When MgCuPBr in R3m is calculated with DFT (LDA) (remark: doubtful: it includes the strain energy of another functional's geometry), the energy of formation is -0.63 eV per atom. We ran PET-MAD-S 1.6+D3(BJ) (machine-learned potential) on rhombohedral ZnSiN₂ in R3m, rhombohedral and found that its shear modulus (Hill average) is 100.1 GPa, its Young's modulus (Hill average) is 255.8 GPa, its elastic constant C11 is 355.1 GPa, its elastic constant C12 is 116.0 GPa, its elastic constant C13 is 99.84 GPa and its elastic constant C33 is 387.3 GPa. We ran DFT-PBE on orthorhombic NbVP₂ in Imm2, orthorhombic and found that its volume is 14.7 Å³ per atom. When hexagonal Cu₂SeTe in P-6m2, hexagonal (uniaxial strain ε = +1.6% along [0001]) is calculated with DFT-PBEsol, the density of states within about 0.2 eV of the Fermi level is 0.546 states/eV per atom, the mean Fermi velocity is 6.742 10⁵ m/s, the energy relative to the unstrained cell is 0.964 meV/atom and the uniaxial stress, positive in tension is 0.945 GPa. As measured, GaAl3O6 (alloy, R-3c) has a band gap of 7.88 eV (film, XPS energy-loss onset). When rhombohedral GaAl₃O₆ in R3, rhombohedral (uniaxial strain ε = -2% along [11-20]) is calculated with HSE06@PBE, the calculated smallest direct gap is 6.762 eV. When Ca6TiO8 in Fm-3m is calculated with DFT-PBEsol, the density is 3.351 g/cm³, the mean distance to the nearest neighbour is 2.186 Å, the lattice constant a is 9.380 Å and the mean distance from the Ti site to its 6 nearest neighbours is 2.004 Å. We ran DFT-r2SCAN on tetragonal Y₂Sc₅AlN₈ in P4/mmm, tetragonal and found that its calculated smallest direct gap is 0.519 eV. When Fe2Pt3Pd3 in P4mm (-0.75% biaxial strain in the (001) plane) is calculated with EAM (force field), the energy relative to the unstrained cell is 1.100 meV/atom and the mean in-plane stress, positive in tension is -1.708 GPa. When P4S5 in P21/m (at 2 GPa) is calculated with r²SCAN+D3(BJ), the longest distance from P to its first shell of neighbours is 2.281 Å and the change in volume is -9.309 %. When monoclinic W₂Mo₂SeTe₇ in Pm, monoclinic (uniaxial strain ε = -1.5% along [010]) is calculated with HSE06@PBE, the calculated smallest direct gap is 1.280 eV. When monoclinic Y₂ScNbO₇ in Cm, monoclinic (+2.4% (010) biaxial strain, out-of-plane dimension fixed) is calculated with DFT-PBE, the calculated band gap is 4.13 eV. When rhombohedral TiCr₃O₆ in R3, rhombohedral is calculated with PET-OMat-S (machine-learned potential), the lowest optical phonon at the zone centre (negative if imaginary) is 126.1 cm⁻¹. When GaAlN2 in P3m1 is calculated with PET-OMat-S (machine-learned potential), the bulk modulus is 179 GPa. We ran HSEsol on tetragonal ScGaP₂O₈ in P-4, tetragonal (+2% (001) biaxial strain, out-of-plane dimension fixed) (remark: doubtful: it includes the strain energy of another functional's geometry) and found that its energy relative to the unstrained cell is 0.847 meV/atom. We ran DFT-PBE on hexagonal ZnGa₂PbO₆ in P-6m2, hexagonal and found that its density is 6.750 g/cm³, its mean distance to the nearest neighbour is 2.063 Å, its lattice constant a is 3.476 Å, its lattice constant c is 11.94 Å and its mean distance from the Ga site to its 7 nearest neighbours is 2.269 Å. When trigonal ScGe₂BiSe₅ in P3m1, trigonal ((0001)-plane biaxial strain: +2%) is calculated with rev-vdW-DF2, the energy relative to the unstrained cell is 4.283 meV/atom and the mean in-plane stress, positive in tension is 1.376 GPa. We ran DFT-PBE on CaCO3 in Pnma (+2.4% biaxial strain in the (001) plane, other dimensions held) and found that its energy relative to the unstrained cell is 6.509 meV/atom and its mean in-plane stress, positive in tension is 3.617 GPa. We ran PET-OMAD-S (machine-learned potential) on rhombohedral Mo₆SbSe₈ in R-3, rhombohedral and found that its energy of formation is -0.47 eV per atom. When orthorhombic ZnGeN2 in Pna21 (+1% biaxial strain in the (001) plane) is calculated with DFT-PBE, the hole mass (harmonic mean over directions) is 0.419 m_e, the energy relative to the unstrained cell is 2.511 meV/atom and the mean in-plane stress, positive in tension is 3.533 GPa. When Co4Ag in C2 (+6.75% shear strain between [100] and [010]) is calculated with PET-OMat-S (machine-learned potential), the energy relative to the unstrained cell is 10.18 meV/atom and the shear stress is 3.828 GPa. We ran DFT-r2SCAN on monoclinic Hf₃NbO₈ in P2/m, monoclinic (remark: doubtful) and found that its density of states within about 0.4 eV of the Fermi level is 0.229 states/eV per atom. We ran DFT (LDA) on tetragonal Mg₃SeTe₂ in I-4m2, tetragonal and found that its mean electron mass is 0.18 electron masses. When monoclinic GeSi₂N₄ in P2₁/m, monoclinic is calculated with PBE+D3(BJ) (remark: doubtful), the mean electron mass is 0.51 electron masses. In the lab, unstrained AlN (P63mc) shows a volume of 10.43 Å³/atom (diffraction). When wurtzite AlN ((0001)-plane biaxial strain: -0.75%) is calculated with r²SCAN+D3(BJ), the volume is 10.2 Å³ per atom. We ran PET-OMat-S (machine-learned potential) on orthorhombic Zr₃Nb₂WN₆ in Cmmm, orthorhombic and found that its lowest optical phonon at the zone centre (negative if imaginary) is -188.6 cm⁻¹. When an atomically thin sheet of W₂MoS₄Se₂ (+3% in-plane biaxial strain) is calculated with DFT-r2SCAN (remark: doubtful), the electron affinity is 4.60 eV. When monoclinic ScB₃O₆ in C2, monoclinic is calculated with DFT-PBE, the lowest optical phonon at the zone centre (negative if imaginary) is 141.2 cm⁻¹. When orthorhombic W₃MoSe₆Te₂ in Pmm2, orthorhombic (uniaxial strain ε = +1% along [001]) is calculated with PBE+D3(BJ), the longest distance from W to its first shell of neighbours is 2.720 Å and the mean transverse strain is -0.180 %. Experiment gives CdO (Fm-3m) a smallest direct gap of 2.28 eV (100 K, thermoreflectance). When wurtzite CdO in P63mc is calculated with DFT-HSE06, the calculated smallest direct gap is 1.086 eV. When tetragonal EuZn₂Ge₂ in P4/nmm, tetragonal ((110)-plane biaxial strain: +1.5%) is calculated with DFT-PBEsol (remark: doubtful), the density of states within about 0.2 eV of the Fermi level is 0.457 states/eV per atom and the spin polarisation near the Fermi level is 53.73 %. We ran DFT-r2SCAN on monoclinic TaNb₂VO₁₀ in Pm, monoclinic (uniaxial strain ε = +1% along [010]) and found that its volume is 13.5 Å³ per atom. We ran DFT-PBE on Pb2SbVO6 in P4/mmm and found that its net moment is 0.16 μB per atom.